Relaxed structures from a DFT study of Cd on Ge's site in GeO2 (P3121)

They can include metastable forms and reference structures, such as a clean host or a free molecule. Learned potentials proposed many of the starting structures, and made any amorphous part.

A periodic cell (CdGe53O108, charge +4), relaxed in r2SCAN with forces of up to 0.27 eV/Å left:
162
Lattice="7.4813 -4.3193 -11.3487 0 8.6387 -11.3487 7.4813 4.3193 11.3487" pbc="T T T"
O 7.965 2.455 -17.477
Ge 6.267 2.434 -16.956
O 5.786 4.024 -16.435
O 8.652 5.657 -15.61
O 3.734 5.772 -15.615
O 6.229 1.351 -15.528
Ge 9.688 4.311 -15.169
Ge 7.22 -0.007 -15.135
Ge 4.694 4.407 -15.081
O 8.686 2.908 -14.696
O 11.189 7.229 -14.675
O 8.32 0.299 -13.655
O 10.681 4.621 -13.745
O 5.643 4.788 -13.642
Ge 11.376 6.176 -13.266
Ge 8.879 2.06 -13.183
Ge 6.272 6.363 -13.178
O 2.917 5.853 -12.905
O 5.528 1.717 -12.777
O 7.929 6.084 -12.69
Ge 8.782 -1.011 -12.263
O 7.965 2.711 -11.857
O 10.56 6.899 -11.885
O 5.289 7.029 -11.816
Ge 3.646 6.452 -11.457
Ge 6.291 2.423 -11.357
Ge 8.905 6.704 -11.367
Ge 11.356 2.365 -11.285
Ge 13.82 6.637 -11.298
O 8.35 -0.104 -10.865
O 10.689 3.928 -10.855
O 5.679 3.999 -10.881
O 2.861 8.063 -10.938
O 8.382 8.322 -10.878
O 13.259 8.239 -10.834
Cd 4.612 9.061 -10.141
O 6.131 1.343 -9.965
O 3.538 5.574 -9.955
O 11.13 1.262 -9.918
O 8.675 5.692 -9.942
O 13.735 5.659 -9.817
O 1.995 7.865 -9.597
Ge 7.236 0.06 -9.485
Ge 4.67 4.305 -9.47
Ge 9.687 4.335 -9.449
Ge 7.546 8.698 -9.401
Ge 12.244 8.651 -9.444
O 6.348 -1.408 -9.104
O 3.717 2.924 -8.984
O 8.662 2.987 -8.977
O 11.193 7.32 -8.979
O 6.232 7.555 -8.982
O 2.046 8.955 -8.943
O 8.234 0.376 -8.07
O 10.713 4.691 -8.061
O 5.671 4.812 -8.122
O 3.391 8.923 -8.107
O 8.457 9.014 -7.963
O 13.237 9.033 -8.027
Ge 6.392 -2.342 -7.594
Ge 3.931 1.907 -7.563
Ge 8.889 1.939 -7.575
Ge 11.318 6.266 -7.568
Ge 6.332 6.353 -7.635
O 7.994 6.082 -7.157
O 8.06 -2.596 -7.078
O 10.558 1.68 -7.075
O 5.585 1.704 -7.025
O 12.961 5.999 -6.977
O 2.967 5.718 -6.831
Ge 1.281 5.319 -6.66
O 5.447 7.046 -6.275
O 10.491 -1.631 -6.171
O 5.619 -1.548 -6.209
O 8.096 2.643 -6.167
O 13.045 2.62 -6.151
O 3.017 2.689 -6.247
O 10.49 6.986 -6.187
Ge 3.966 -1.804 -5.654
Ge 1.42 2.247 -5.706
Ge 6.433 2.437 -5.657
Ge 11.361 2.385 -5.667
Ge 8.818 6.723 -5.724
Ge 8.812 -1.901 -5.65
Ge 3.874 6.659 -5.615
O 0.851 4.008 -5.256
O 5.818 4.031 -5.235
O 10.786 3.979 -5.207
O 3.158 8.225 -5.247
O 8.115 8.258 -5.237
O 3.258 -0.268 -5.129
O 8.23 -0.328 -5.142
O 11.195 1.325 -4.255
O 8.635 5.639 -4.342
O 6.114 9.933 -4.266
O 1.275 1.429 -4.17
O 6.24 1.441 -4.202
O 3.756 5.662 -4.16
Ge 12.195 -0.054 -3.816
Ge 4.851 4.329 -3.795
Ge 9.722 4.352 -3.846
Ge 7.107 8.546 -3.824
Ge 2.247 -0.001 -3.707
Ge 7.23 0.057 -3.742
O 3.87 2.896 -3.443
O 13.752 2.921 -3.404
O 8.743 2.96 -3.389
O 6.113 7.184 -3.318
O 11.172 7.341 -3.328
O 8.605 11.676 -3.284
O 6.117 -1.214 -3.229
O 13.221 0.305 -2.404
O 10.699 4.715 -2.419
O 8.113 8.928 -2.43
O 3.229 0.391 -2.281
O 8.213 0.406 -2.318
O 5.769 4.599 -2.308
Ge 3.927 1.975 -1.955
Ge 8.961 1.958 -1.964
Ge 8.701 10.503 -1.964
Ge 13.774 1.887 -1.941
Ge 6.364 6.21 -1.857
Ge 11.326 6.279 -1.919
O 10.589 1.681 -1.389
O 0.51 1.84 -1.419
O 8.04 6 -1.387
O 2.999 5.947 -1.304
O 5.537 10.228 -1.348
O 5.368 1.578 -0.986
O 2.996 2.935 -0.773
O 13.02 2.718 -0.594
O 8.123 2.781 -0.622
O 5.525 6.925 -0.479
O 10.528 6.977 -0.506
O 8.008 11.149 -0.483
Ge 11.383 2.423 0.007
Ge 6.529 2.545 -0.013
Ge 8.869 6.694 0.01
O 5.813 4.043 0.52
O 10.761 3.992 0.491
O 8.204 8.25 0.509
O 6.506 1.443 1.426
O 11.246 1.377 1.416
O 8.702 5.658 1.434
Ge 4.731 4.288 1.899
Ge 9.759 4.334 1.903
Ge 7.191 8.542 1.916
O 3.855 2.765 2.258
O 8.731 2.982 2.387
O 6.146 7.197 2.373
O 10.745 4.665 3.339
O 8.264 8.714 3.325
O 5.66 4.603 3.358
Ge 8.97 2.008 3.845
Ge 6.321 6.174 3.807
Ge 3.874 1.963 3.859
O 5.539 1.639 4.292
O 10.642 1.807 4.302
O 7.987 5.875 4.333
O 8.055 2.631 5.213
Ge 6.389 2.345 5.692
O 5.739 3.917 6.142

A periodic cell (CdGe53O108, charge +4), relaxed in r2SCAN with forces of up to 0.28 eV/Å left:
162
Lattice="7.4813 -4.3193 -11.3487 0 8.6387 -11.3487 7.4813 4.3193 11.3487" pbc="T T T"
O 7.948 2.483 -17.49
Ge 6.247 2.426 -16.972
O 5.731 4.011 -16.477
O 3.67 5.731 -15.633
O 8.619 5.659 -15.597
O 6.252 1.365 -15.523
Ge 9.694 4.345 -15.159
Ge 7.229 -0.001 -15.128
Ge 4.665 4.387 -15.099
O 8.743 2.893 -14.708
O 11.157 7.241 -14.633
O 6.113 7.393 -14.605
O 10.673 4.638 -13.725
O 5.654 4.754 -13.684
O 8.353 0.288 -13.645
Ge 8.923 2.057 -13.188
Ge 11.335 6.201 -13.211
Ge 6.288 6.325 -13.209
O 5.542 1.696 -12.775
O 2.977 5.908 -12.813
O 7.948 6.05 -12.718
Ge 8.796 -1.032 -12.279
O 7.991 2.68 -11.864
O 10.501 6.929 -11.842
O 5.381 7.022 -11.83
Ge 6.316 2.402 -11.358
Ge 3.77 6.49 -11.373
Ge 11.375 2.394 -11.28
Ge 8.834 6.713 -11.345
Ge 13.821 6.659 -11.296
O 10.67 3.943 -10.87
O 5.738 3.978 -10.85
O 2.889 8.045 -10.865
O 8.224 8.299 -10.867
O 8.444 -0.217 -10.806
O 13.221 8.251 -10.844
O 6.172 1.286 -9.995
O 11.181 1.335 -9.873
O 3.606 5.548 -9.917
O 8.631 5.661 -9.941
O 13.77 5.696 -9.803
Ge 7.263 0.011 -9.482
Ge 9.666 4.324 -9.454
O 2.075 7.814 -9.539
Ge 4.72 4.266 -9.438
Ge 7.263 8.623 -9.437
Ge 12.204 8.628 -9.447
O 6.343 -1.436 -9.099
O 3.761 2.863 -9.015
O 8.657 2.96 -8.981
O 6.141 7.347 -8.99
O 11.168 7.288 -8.976
O 2.092 8.925 -8.883
O 8.243 0.35 -8.061
O 10.692 4.667 -8.062
O 3.453 8.956 -8.125
O 5.678 4.701 -8.03
O 8.219 9.017 -8.025
O 13.214 8.991 -8.038
Ge 6.362 -2.385 -7.599
Ge 3.932 1.873 -7.571
Ge 8.882 1.922 -7.569
Ge 11.304 6.237 -7.564
Ge 6.341 6.268 -7.591
O 8.028 -2.617 -7.066
O 10.554 1.671 -7.067
O 8.007 6.03 -7.103
O 5.575 1.664 -6.998
O 12.95 5.954 -6.977
O 2.983 5.758 -6.792
Ge 1.297 5.359 -6.649
O 3.043 2.701 -6.265
O 5.536 -1.62 -6.236
O 8.086 2.608 -6.152
O 5.493 7.029 -6.236
O 10.497 6.963 -6.174
O 10.451 -1.617 -6.14
O 13.028 2.636 -6.119
Ge 3.875 -1.886 -5.712
Ge 1.453 2.278 -5.698
Ge 11.337 2.386 -5.653
Ge 8.826 6.715 -5.692
Ge 8.767 -1.9 -5.642
Ge 6.417 2.432 -5.645
Ge 3.892 6.739 -5.612
O 3.167 8.303 -5.254
O 3.217 -0.321 -5.197
O 8.167 -0.326 -5.159
O 0.872 4.03 -5.242
O 10.747 3.974 -5.191
O 5.853 4.056 -5.229
O 8.169 8.274 -5.212
O 8.642 5.659 -4.288
O 11.167 1.325 -4.243
O 1.305 1.437 -4.174
O 6.192 1.452 -4.175
O 6.152 9.949 -4.234
O 3.804 5.775 -4.13
Ge 12.165 -0.052 -3.791
Ge 2.252 -0.025 -3.755
Ge 4.885 4.425 -3.812
Ge 9.712 4.351 -3.81
Ge 7.175 8.582 -3.792
Ge 7.19 0.057 -3.741
O 3.805 3.046 -3.495
O 13.741 2.947 -3.379
O 8.707 2.978 -3.348
O 6.168 7.228 -3.293
O 11.168 7.312 -3.324
O 8.636 11.668 -3.255
O 13.212 0.314 -2.399
O 3.3 0.408 -2.385
O 10.712 4.697 -2.394
O 8.174 8.956 -2.39
O 8.205 0.397 -2.335
O 5.782 4.64 -2.31
Ge 3.978 2.004 -2.119
Ge 8.954 1.94 -1.954
Ge 13.757 1.893 -1.929
Ge 11.338 6.265 -1.907
Ge 8.771 10.525 -1.904
Ge 6.403 6.241 -1.843
O 10.593 1.684 -1.398
O 0.502 1.834 -1.435
O 8.065 6.001 -1.352
O 3.017 5.897 -1.26
O 5.501 10.236 -1.313
O 5.4 1.65 -1.123
O 3.003 2.773 -0.787
O 8.141 2.722 -0.564
O 13.013 2.707 -0.567
O 5.545 6.945 -0.466
O 10.554 6.977 -0.493
O 8.002 11.204 -0.477
Ge 11.367 2.414 0.017
Ge 6.533 2.505 -0.001
Ge 8.897 6.711 0.035
O 5.745 3.983 0.519
O 10.74 3.978 0.508
O 8.228 8.269 0.522
Cd 4 1.221 0.853
O 6.233 1.363 1.363
O 11.207 1.358 1.417
O 8.702 5.669 1.451
Ge 9.727 4.316 1.913
Ge 4.767 4.358 1.946
Ge 7.224 8.581 1.931
O 3.788 2.893 2.358
O 8.655 2.987 2.365
O 6.159 7.259 2.409
O 8.322 8.752 3.322
O 5.731 4.639 3.376
O 10.718 4.635 3.35
Ge 8.862 1.951 3.788
Ge 6.335 6.233 3.837
Ge 3.863 1.964 3.919
O 5.532 1.676 4.325
O 10.536 1.714 4.254
O 7.998 5.928 4.348
O 8.045 2.638 5.198
Ge 6.394 2.366 5.725
O 5.714 3.928 6.167

A periodic cell (CdGe23O48, charge +1, atomic moments summing to 0.9 μB), relaxed in r2SCAN with forces of up to 0.25 eV/Å left:
72
Lattice="-4.9875 -8.6387 0 -9.9751 0 0 0 0 -11.3487" pbc="T T T"
Ge -11.032 -1.925 -11.268
O -9.446 -4.707 -10.87
O -1.67 -0.32 -10.859
O -4.213 -4.504 -10.796
O -6.299 -2.59 -10.046
Cd -12.489 -7.492 -9.874
O -8.788 -7.257 -9.933
O -11.218 -2.905 -9.805
Ge -7.647 -8.503 -9.452
Ge -5.338 -3.969 -9.516
Ge -10.298 -4.349 -9.365
O -6.345 -5.345 -9.035
O -8.671 -1.434 -9.021
O -3.612 -1.23 -8.922
O -11.313 -5.677 -8.801
O -9.03 -0.167 -8.724
O -11.602 -8.302 -8.072
O -6.622 -8.002 -8.111
O -9.144 -4.04 -8.065
O -4.287 -3.769 -8.12
Ge -6.076 -6.399 -7.631
Ge -8.521 -2.503 -7.498
Ge -3.489 -2.312 -7.549
Ge -10.977 -6.844 -7.413
O -4.351 -6.55 -7.265
O -9.255 -6.886 -7.052
O -6.843 -2.79 -7.071
O -1.877 -2.773 -7.008
O -6.831 -5.876 -6.111
O -9.36 -1.834 -6.113
O -4.352 -1.646 -6.149
O -11.795 -6.126 -6
Ge -13.521 -6.267 -5.719
Ge -6.019 -1.983 -5.721
Ge -8.491 -6.24 -5.607
Ge -11.011 -2.167 -5.569
O -6.836 -0.484 -5.34
O -1.647 -0.553 -5.189
O -9.276 -4.799 -4.997
O -4.073 -4.708 -5.049
O -13.924 -7.453 -4.466
O -8.681 -7.406 -4.29
O -11.296 -3.185 -4.159
O -6.148 -2.976 -4.241
Ge -7.881 -0.139 -3.964
Ge -2.715 -0.149 -3.868
Ge -5.248 -4.402 -3.803
Ge -10.322 -4.561 -3.576
O -8.907 -1.452 -3.377
O -3.72 -1.524 -3.37
O -6.384 -5.637 -3.317
O -11.422 -5.79 -2.977
O -11.763 -8.464 -2.642
O -6.794 -8.381 -2.388
O -9.225 -4.057 -2.272
O -4.167 -4.08 -2.24
Ge -6.315 -6.761 -1.941
Ge -8.623 -2.442 -1.931
Ge -3.515 -2.361 -1.854
Ge -11.252 -7.102 -1.667
O -4.609 -6.805 -1.452
O -6.926 -2.581 -1.451
O -9.514 -7.011 -1.373
O -1.925 -2.761 -1.246
Ge -3.8 -5.361 -0.887
O -7.066 -5.976 -0.563
O -12.216 -6.084 -0.462
O -9.401 -1.688 -0.523
O -4.394 -1.655 -0.541
Ge -6.135 -1.614 -0.19
O -11.511 -8.54 -0.135
Ge -8.72 -6.227 -0.012

A periodic cell (CdGe53O108, charge -2), relaxed in r2SCAN:
162
Lattice="7.4813 -4.3193 -11.3487 0 8.6387 -11.3487 7.4813 4.3193 11.3487" pbc="T T T"
O 5.816 4.762 -19.404
O 8.077 2.495 -17.403
Ge 6.384 2.377 -16.989
O 5.737 3.949 -16.538
O 6.113 1.326 -15.591
O 8.712 5.65 -15.604
O 3.748 5.682 -15.621
Ge 7.17 0.006 -15.104
Ge 4.764 4.338 -15.118
Ge 9.725 4.314 -15.062
O 6.253 7.253 -14.669
O 8.639 3.029 -14.555
O 11.205 7.294 -14.593
O 8.165 0.402 -13.706
O 5.825 4.657 -13.745
O 10.756 4.68 -13.67
Ge 8.803 1.948 -13.169
Ge 6.447 6.227 -13.238
Ge 11.426 6.235 -13.192
O 8.134 6.018 -12.759
O 5.52 1.722 -12.707
O 3.149 6.037 -12.748
O 7.986 2.714 -11.802
O 5.672 6.919 -11.835
O 10.603 6.925 -11.786
Ge 3.942 6.935 -11.4
Ge 8.731 -1.789 -11.296
Ge 11.325 2.296 -11.269
Ge 6.315 2.459 -11.307
Ge 8.915 6.715 -11.336
O 3.416 8.534 -11.114
O 8.13 -0.127 -10.958
O 5.656 4.03 -10.888
O 10.725 3.884 -10.798
O 13.27 8.225 -10.832
O 8.305 8.288 -10.834
O 13.553 5.521 -9.972
O 3.722 5.861 -9.972
O 8.258 -2.639 -9.887
O 11.111 1.228 -9.88
O 6.125 1.445 -9.878
O 8.707 5.665 -9.93
Ge 7.179 0.076 -9.482
Ge 4.661 4.47 -9.49
Ge 9.721 4.323 -9.422
Cd 2.047 8.659 -9.428
Ge 7.303 8.655 -9.42
Ge 12.291 8.657 -9.435
O 3.617 3.137 -8.967
O 0.845 6.945 -8.985
O 6.063 -1.155 -8.889
O 8.652 3.026 -8.913
O 6.258 7.334 -8.937
O 11.21 7.364 -8.914
O 8.196 0.394 -8.062
O 5.718 4.723 -8.088
O 10.728 4.712 -8.025
O 8.338 9.007 -8.029
O 3.438 8.778 -7.777
Ge 6.471 -2.303 -7.608
Ge 3.849 2.052 -7.593
Ge 1.29 6.116 -7.555
Ge 8.832 1.94 -7.533
Ge 6.345 6.27 -7.538
Ge 11.369 6.277 -7.538
O 8.124 -2.567 -7.069
O 5.512 1.777 -7.086
O 10.504 1.698 -7.043
O 2.982 5.892 -7.046
O 8.017 6 -7.033
O 13.035 6.021 -7.049
O 13.014 2.622 -6.163
O 3.011 2.659 -6.161
O 5.651 -1.684 -6.148
O 10.663 -1.726 -6.093
O 8.013 2.635 -6.129
O 5.501 6.887 -6.123
O 10.522 6.948 -6.137
Ge 3.975 -1.904 -5.677
Ge 8.979 -1.936 -5.656
Ge 1.34 2.382 -5.679
Ge 3.798 6.676 -5.696
Ge 8.848 6.709 -5.65
Ge 6.335 2.386 -5.649
Ge 11.354 2.369 -5.649
O 3.282 -0.357 -5.205
O 8.351 -0.359 -5.153
O 10.724 3.938 -5.156
O 8.204 8.266 -5.153
O 0.714 3.93 -5.133
O 5.689 3.924 -5.111
O 3.26 8.231 -5.085
O 1.168 1.287 -4.306
O 6.182 1.26 -4.302
O 11.177 1.296 -4.259
O 3.636 5.627 -4.259
O 8.679 5.655 -4.242
O 6.236 10.009 -4.208
Ge 2.244 -0.012 -3.813
Ge 7.265 -0.033 -3.802
Ge 12.24 -0.016 -3.752
Ge 9.715 4.319 -3.76
Ge 4.642 4.29 -3.727
Ge 7.247 8.659 -3.715
O 8.674 2.988 -3.275
O 13.587 3.004 -3.289
O 11.167 7.357 -3.266
O 8.705 11.607 -3.286
O 3.641 2.955 -3.192
O 6.172 7.356 -3.225
O 3.25 0.351 -2.423
O 8.205 0.373 -2.358
O 5.702 4.686 -2.361
O 10.725 4.71 -2.367
O 8.316 8.997 -2.352
O 13.206 0.381 -2.328
Ge 8.835 1.937 -1.863
Ge 13.846 1.958 -1.884
Ge 6.327 6.246 -1.862
Ge 11.34 6.285 -1.874
Ge 8.954 10.576 -1.866
Ge 3.771 1.89 -1.754
O 0.575 1.85 -1.464
O 10.509 1.702 -1.374
O 8.007 6.025 -1.378
O 5.62 10.332 -1.374
O 5.481 1.702 -1.346
O 2.989 5.984 -1.333
O 7.998 2.649 -0.486
O 13.017 2.648 -0.481
O 10.496 6.953 -0.476
O 8.093 11.244 -0.474
O 2.955 2.713 -0.429
O 5.503 6.884 -0.44
Ge 6.332 2.378 0.036
Ge 11.354 2.389 0.018
Ge 8.825 6.726 0.022
Ge 6.444 10.971 0.07
O 10.707 3.953 0.498
O 5.696 3.93 0.561
O 8.207 8.28 0.551
O 11.209 1.315 1.405
O 8.643 5.642 1.405
O 6.267 1.349 1.463
Ge 9.717 4.346 1.906
Ge 4.67 4.207 1.98
Ge 7.193 8.614 1.972
O 8.711 3.004 2.433
O 6.137 7.242 2.362
O 3.713 2.835 2.482
O 10.738 4.786 3.269
O 5.689 4.646 3.358
O 8.131 8.786 3.46
Ge 8.936 1.944 3.828
Ge 6.339 6.219 3.782
Ge 3.967 1.73 3.88
O 5.699 1.747 4.306
O 10.627 1.727 4.268
O 8.004 5.956 4.292
O 8.154 2.622 5.26
Ge 6.463 2.415 5.728
O 5.834 3.981 6.237

A periodic cell (CdGe53O108), relaxed in r2SCAN with forces of up to 0.12 eV/Å left:
162
Lattice="7.4813 -4.3193 -11.3487 0 8.6387 -11.3487 7.4813 4.3193 11.3487" pbc="T T T"
O 7.884 5.891 -18.498
O 8.04 2.562 -17.485
Ge 6.353 2.393 -16.986
O 5.761 3.966 -16.455
O 8.692 5.592 -15.733
O 6.129 1.296 -15.624
O 3.661 5.671 -15.571
Ge 9.689 4.235 -15.237
Ge 7.196 -0.01 -15.111
Ge 4.707 4.342 -15.084
O 8.645 2.929 -14.699
O 6.19 7.293 -14.655
O 11.11 7.296 -14.733
O 10.677 4.638 -13.825
O 8.197 0.369 -13.709
O 5.601 4.772 -13.62
Ge 11.287 6.214 -13.354
Ge 8.832 1.942 -13.238
Ge 6.284 6.333 -13.173
O 5.534 1.712 -12.732
O 7.96 6.025 -12.727
O 2.993 6.432 -12.38
O 8.008 2.733 -11.892
O 10.524 6.891 -11.908
O 5.547 7.15 -11.77
Ge 8.774 -1.762 -11.358
Ge 6.355 2.454 -11.352
Ge 8.859 6.69 -11.365
Ge 13.657 6.569 -11.346
O 8.077 -0.163 -11.001
Ge 3.97 6.964 -10.994
O 5.709 4.026 -10.872
O 10.719 3.96 -10.873
O 8.294 8.284 -10.877
O 13.168 8.182 -10.794
O 3.43 8.583 -10.222
O 11.176 1.299 -9.991
O 13.451 5.44 -10.02
O 8.523 -2.576 -9.854
O 6.171 1.468 -9.899
O 8.687 5.656 -9.944
O 3.803 5.761 -9.741
Cd 0.843 8.379 -9.658
Ge 7.173 0.068 -9.498
Ge 9.731 4.322 -9.459
Ge 7.29 8.642 -9.471
Ge 12.081 8.638 -9.471
Ge 4.788 4.341 -9.401
O 8.689 2.987 -8.992
O 0.856 6.421 -9.017
O 6.253 7.3 -8.988
O 6.031 -1.164 -8.943
O 3.692 3.055 -8.923
O 11.074 7.308 -8.937
O 3.475 8.641 -8.716
O 13.185 9.069 -8.162
O 8.25 0.35 -8.119
O 8.295 8.998 -8.068
O 5.88 4.656 -8.047
O 10.725 4.681 -8.04
Ge 6.251 -2.299 -7.613
Ge 3.869 1.947 -7.555
Ge 8.884 1.91 -7.604
Ge 6.442 6.254 -7.571
Ge 11.339 6.251 -7.538
Ge 1.312 5.887 -7.402
O 5.516 10.128 -7.191
O 5.542 1.7 -7.073
O 10.558 1.695 -7.112
O 13.036 6.093 -7.093
O 3.029 5.827 -7.015
O 8.105 6.093 -7.037
O 10.482 -2.107 -6.541
O 3.027 2.61 -6.155
O 8.074 2.596 -6.195
O 13.046 2.665 -6.215
O 5.545 6.924 -6.209
O 5.499 -1.676 -6.141
O 10.576 6.954 -6.11
Ge 8.862 -2.079 -5.853
Ge 1.352 2.375 -5.662
Ge 6.406 2.365 -5.689
Ge 11.383 2.406 -5.719
Ge 3.893 6.619 -5.697
Ge 3.833 -1.893 -5.613
Ge 8.899 6.757 -5.604
O 8.31 -0.491 -5.293
O 3.203 8.189 -5.303
O 5.797 3.934 -5.174
O 10.741 3.964 -5.198
O 3.202 -0.334 -5.104
O 0.781 3.958 -5.124
O 8.324 8.336 -5.089
O 6.266 1.253 -4.328
O 11.182 1.344 -4.316
O 6.17 9.959 -4.3
O 1.192 1.387 -4.2
O 3.779 5.671 -4.22
O 8.69 5.654 -4.242
Ge 7.3 -0.1 -3.884
Ge 12.186 -0.024 -3.855
Ge 4.811 4.324 -3.764
Ge 9.737 4.312 -3.788
Ge 2.225 0.069 -3.684
Ge 7.295 8.738 -3.706
O 3.75 2.999 -3.318
O 8.678 2.983 -3.33
O 13.624 2.983 -3.291
O 11.15 7.319 -3.264
O 6.275 7.376 -3.256
O 8.681 11.695 -3.165
O 8.299 0.302 -2.48
O 13.226 0.323 -2.465
O 5.825 4.71 -2.373
O 10.728 4.683 -2.372
O 3.215 0.445 -2.268
O 8.282 9.137 -2.277
Ge 8.872 1.882 -1.965
Ge 13.831 1.891 -1.918
Ge 6.418 6.292 -1.871
Ge 11.335 6.256 -1.861
Ge 3.843 2.036 -1.845
Ge 8.854 10.712 -1.711
O 10.548 1.68 -1.463
O 5.485 10.315 -1.506
O 0.535 1.704 -1.388
O 5.509 1.747 -1.359
O 3.029 6.044 -1.416
O 8.081 6.109 -1.338
O 13.008 2.536 -0.489
O 8.082 2.553 -0.536
O 2.967 2.814 -0.537
O 5.537 6.971 -0.507
O 10.554 6.966 -0.446
O 7.855 11.333 -0.384
Ge 6.417 2.403 -0.001
Ge 11.315 2.389 -0.041
Ge 3.873 6.714 -0.015
Ge 8.881 6.793 0.084
O 5.875 4.003 0.488
O 10.71 3.961 0.465
O 8.333 8.377 0.608
O 6.237 1.33 1.397
O 11.065 1.327 1.357
O 8.697 5.686 1.45
Ge 4.787 4.327 1.846
Ge 9.727 4.334 1.889
Ge 7.284 8.744 2.003
O 3.801 2.903 2.168
O 6.262 7.285 2.306
O 8.679 3.004 2.373
O 5.711 4.71 3.289
O 10.745 4.693 3.285
Ge 3.921 1.661 3.391
O 8.106 8.604 3.607
Ge 6.407 6.274 3.735
Ge 8.848 1.953 3.783
O 10.513 1.743 4.317
O 8.001 5.864 4.374
O 7.937 2.589 5.147
Ge 6.251 2.289 5.568
O 5.583 3.852 6.028

A periodic cell (CdGe53O108, charge +2), relaxed in r2SCAN:
162
Lattice="7.4813 -4.3193 -11.3487 0 8.6387 -11.3487 7.4813 4.3193 11.3487" pbc="T T T"
O 8.056 2.66 -17.494
Ge 6.39 2.391 -16.986
O 5.731 3.944 -16.515
O 3.679 5.645 -15.633
O 8.565 5.584 -15.627
O 6.311 1.37 -15.522
Ge 9.666 4.296 -15.16
Ge 7.203 -0.071 -15.122
Ge 4.704 4.313 -15.118
O 8.698 2.878 -14.671
O 11.108 7.233 -14.641
O 6.126 7.314 -14.612
O 10.644 4.625 -13.73
O 5.74 4.661 -13.734
O 8.292 0.261 -13.566
Ge 8.881 2.011 -13.167
Ge 6.317 6.24 -13.21
Ge 11.301 6.187 -13.224
O 3.036 5.804 -12.761
O 8.006 6.014 -12.751
O 5.531 1.689 -12.745
Ge 8.752 -1.065 -12.257
O 7.983 2.647 -11.818
O 5.498 6.893 -11.801
O 10.501 6.912 -11.831
Ge 3.772 6.688 -11.397
Ge 13.811 6.682 -11.372
Ge 6.292 2.428 -11.337
Ge 11.355 2.362 -11.262
Ge 8.823 6.702 -11.348
O 2.947 8.188 -11.264
O 8.212 8.286 -10.866
O 13.186 8.264 -10.899
O 8.401 -0.289 -10.756
O 10.679 3.926 -10.846
O 5.704 3.997 -10.847
O 6.148 1.323 -9.966
O 11.152 1.307 -9.854
O 3.639 5.699 -9.919
O 8.65 5.666 -9.927
O 13.676 5.704 -9.898
Ge 7.225 0.037 -9.459
Ge 7.215 8.631 -9.461
Ge 12.213 8.625 -9.468
Ge 9.695 4.343 -9.428
Ge 4.685 4.378 -9.447
O 6.235 -1.358 -9.059
O 3.687 3.009 -8.961
O 6.13 7.354 -8.951
O 8.665 3.001 -8.944
O 11.198 7.29 -8.945
O 1.639 7.494 -8.813
O 1.846 8.736 -8.279
O 8.221 0.384 -8.051
O 5.72 4.717 -8.051
O 3.414 8.914 -8.079
O 8.187 9.034 -8.057
O 13.265 9.006 -8.094
O 10.741 4.679 -8.047
Ge 6.339 -2.357 -7.602
Ge 3.898 1.948 -7.569
Ge 6.368 6.274 -7.564
Ge 8.866 1.945 -7.546
Ge 1.475 6.239 -7.466
Ge 11.381 6.239 -7.538
O 8.016 -2.472 -7.09
O 5.571 1.717 -7.065
O 10.539 1.675 -7.057
O 8.049 6.033 -7.102
O 13.04 5.959 -6.998
O 3.09 5.868 -6.9
O 5.521 -1.673 -6.2
O 3.085 2.622 -6.15
O 10.544 6.94 -6.151
O 5.579 7.007 -6.156
O 10.455 -1.672 -6.06
O 8.061 2.615 -6.125
O 13.036 2.611 -6.103
Ge 3.858 -1.963 -5.703
Ge 6.378 2.415 -5.658
Ge 8.864 6.708 -5.686
Ge 8.751 -1.901 -5.605
Ge 1.431 2.358 -5.647
Ge 11.348 2.371 -5.648
Ge 3.935 6.733 -5.614
O 3.168 -0.407 -5.268
O 10.736 3.946 -5.169
O 5.79 4.015 -5.193
O 3.192 8.292 -5.231
O 8.209 8.265 -5.195
O 8.184 -0.325 -5.101
O 0.84 3.935 -5.076
O 1.189 1.3 -4.257
O 11.146 1.296 -4.255
O 8.66 5.651 -4.284
O 6.133 1.393 -4.225
O 6.172 9.925 -4.234
O 3.794 5.775 -4.14
Ge 2.212 -0.076 -3.826
Ge 12.143 -0.077 -3.793
Ge 9.704 4.328 -3.788
Ge 4.807 4.389 -3.783
Ge 7.214 8.579 -3.771
Ge 7.14 0.032 -3.72
O 3.685 3.077 -3.402
O 8.66 2.991 -3.307
O 13.563 3.011 -3.28
O 6.165 7.25 -3.276
O 11.16 7.28 -3.305
O 8.671 11.574 -3.269
O 3.341 0.367 -2.547
O 13.159 0.298 -2.386
O 10.705 4.672 -2.373
O 8.208 8.927 -2.368
O 8.153 0.397 -2.32
O 5.76 4.639 -2.316
Ge 3.9 1.946 -2.085
Ge 8.87 1.945 -1.907
Ge 13.689 1.887 -1.909
Ge 11.331 6.243 -1.887
Ge 8.862 10.488 -1.875
Ge 6.375 6.234 -1.848
O 0.444 1.827 -1.465
O 10.523 1.687 -1.381
O 8.043 5.997 -1.363
O 5.483 10.248 -1.379
O 5.449 1.673 -1.298
O 3.001 5.9 -1.26
O 2.944 2.706 -0.739
O 12.969 2.643 -0.499
O 8.055 2.689 -0.507
O 10.539 6.932 -0.467
O 7.996 11.185 -0.509
O 5.528 6.909 -0.448
Ge 11.307 2.395 0.039
Ge 6.405 2.456 -0.028
Ge 8.864 6.721 0.024
O 5.656 3.94 0.533
O 10.686 3.967 0.506
O 8.203 8.282 0.492
Cd 3.76 1.113 1.063
O 6.134 1.317 1.335
O 11.155 1.322 1.428
O 8.65 5.676 1.435
Ge 9.697 4.35 1.919
Ge 7.218 8.668 1.9
Ge 4.738 4.329 1.992
O 8.648 3.014 2.395
O 6.177 7.347 2.433
O 3.764 2.883 2.461
O 10.741 4.698 3.298
O 8.28 9.077 3.254
O 5.761 4.692 3.363
Ge 8.865 1.941 3.782
Ge 6.38 6.285 3.827
Ge 3.847 1.893 3.993
O 10.535 1.65 4.241
O 5.541 1.669 4.337
O 8.06 6.064 4.287
O 8.056 2.624 5.202
Ge 6.41 2.35 5.735
O 5.704 3.9 6.177
